We ran B3LYP on LaVI5O16 in P2_1/c, #14 and found that its formation energy is -0.93 eV/atom.
When B2 NiGa is calculated with rVV10, the formation energy is -0.28 eV/atom. As measured, it has a formation enthalpy of -91 kJ/mol (B2).
We ran r2SCAN+D4 on B2 ScCu in Pm-3m and found that its formation energy is -0.26 eV/atom.
We ran PBE+D3 on antifluorite K2Se and found that its formation energy is -1.14 eV/atom. Measurements on it find a formation enthalpy of -375 kJ/mol (cubic).
We ran HSE06 on BiSeI in Pnma and found that its formation energy is -0.45 eV/atom. Experimentally, it has a formation enthalpy of -103 kJ/mol (at 298 K, by electromotive force measurements).
We ran r2SCAN, corrected for spin-orbit coupling on A15 V3Sn and found that its formation energy is -0.15 eV/atom. Measurements on V3Sn (Pm-3n) find a formation enthalpy of -66.9 kJ/mol (cubic, 298 K).
We ran SCAN on CsCl-type ScRh and found that its formation energy is -1.16 eV/atom. As measured, it has a formation enthalpy of -189 kJ/mol.
We ran HSE06 on TlCr5Se8 in C2/m and found that its formation energy is -0.84 eV/atom.
When YCd4O(BO3)3 in Cm is calculated with r2SCAN, the formation energy is -2.24 eV/atom.
When cubic Ag3PO4 is calculated with PBEsol, the formation energy is -1.05 eV/atom. Experimentally, it has a formation enthalpy of -990 kJ/mol (cubic, 298 K).
When α-Ta5Si3 is calculated with RPBE, the formation energy is -0.60 eV/atom. In experiments on it, the formation enthalpy is -335.4 kJ/mol.
We ran BEEF-vdW on rock-salt SrS and found that its formation energy is -2.26 eV/atom. Measurements on SrS (Fm-3m) find a formation enthalpy of -473 kJ/mol, or -2.45 eV/atom (298 K).
We ran LAK on berthierite (FeSb2S4) in Pnma and found that its formation energy is -0.35 eV/atom. Experiment gives it a formation enthalpy of -256.2 kJ/mol (298.15 K, critical compilation of equilibrium and calorimetric data).
We ran BLYP on HT-LiCoO2 and found that its formation energy is -1.62 eV/atom. In the lab, LiCoO2 (R-3m) shows a formation enthalpy of -679.6 kJ/mol (powder, 300 K).
We ran r2SCAN+rVV10, corrected for spin-orbit coupling on full-Heusler Ni2TiSn and found that its formation energy is -0.45 eV/atom. Experimentally, it has a formation enthalpy of -187 kJ/mol (298 K, direct reaction calorimetry).
We ran r2SCAN-L on BaCu2GeS4 in P3_121, #152 and found that its formation energy is -0.93 eV/atom.
We ran r2SCAN on W5B21 in P6_3/m, #176 and found that its formation energy is -0.23 eV/atom.
When Tl2CdSnSe4 in I-42m, #121 is calculated with PBE0, the formation energy is -0.55 eV/atom.
When B1 NaBr is calculated with MS2, the formation energy is -1.67 eV/atom. Experiment gives it a formation enthalpy of -361 kJ/mol, or -1.871 eV/atom (compiled standard enthalpy).
We ran r2SCAN+D4 on FeB-type YNi and found that its formation energy is -0.36 eV/atom.
We ran HSE06 on orthorhombic GeS2 in Fdd2, #43 (remark: it relaxed far from the starting structure) and found that its formation energy is -0.39 eV/atom. As measured, GeS2 (P21/c) has a formation enthalpy of -125 kJ/mol (at 298 K, by fluorine bomb calorimetry).
We ran revPBE on rhombohedral Bi2Te3 (remark: it relaxed far from the starting structure) and found that its formation energy is -0.26 eV/atom. Experiment gives it a formation enthalpy of -77.4 kJ/mol (298 K).
When Eu3Sb4S9 in Pnma, #62 is calculated with HSE06+D3, the formation energy is -1.15 eV/atom.
When A15 V3Ga in Pm-3n, #223 is calculated with revPBE+D3, the formation energy is -0.20 eV/atom.
We ran r2SCAN on Na2ZnSn2S6 in Fdd2, #43 and found that its formation energy is -0.86 eV/atom.
We ran LDA on spinel NiCr2O4 in Fd-3m, #227 and found that its formation energy is -1.79 eV/atom. In experiments on it, the formation enthalpy is -1375.7 kJ/mol, or -2.0369 eV/atom (cubic, 298 K).
We ran HSE06 on CsTa3O6(SeO3)2 in P-3m1, #164 and found that its formation energy is -2.20 eV/atom.
We ran HSEsol on NiB in Cmcm, #63 and found that its formation energy is -0.29 eV/atom. When it is measured, the formation enthalpy is -46.4 kJ/mol (orthorhombic, 298 K).
We ran revTPSS on Pb4V2O4(Se2O5)(SeO3)4 in Fdd2 and found that its formation energy is -1.22 eV/atom.
When spinel FeV2O4 is calculated with HSE06+D3 (remark: D3 may have made this false), the formation energy is -2.43 eV/atom.
We ran PET-MAD (a learned potential that was trained on r2SCAN), at its own relaxed structure and not DFT's on antifluorite Rb2S in Fm-3m, #225 and found that its formation energy is -1.22 eV/atom. In the lab, it shows a formation enthalpy of -83.2 kcal/mol (298 K).
We ran r2SCAN+D3 on cubic perovskite SrTiO3 and found that its formation energy is -3.50 eV/atom. As measured, it has a formation enthalpy of -1671 kJ/mol, or -3.463 eV/atom (298 K, Kubaschewski's thermochemical tables).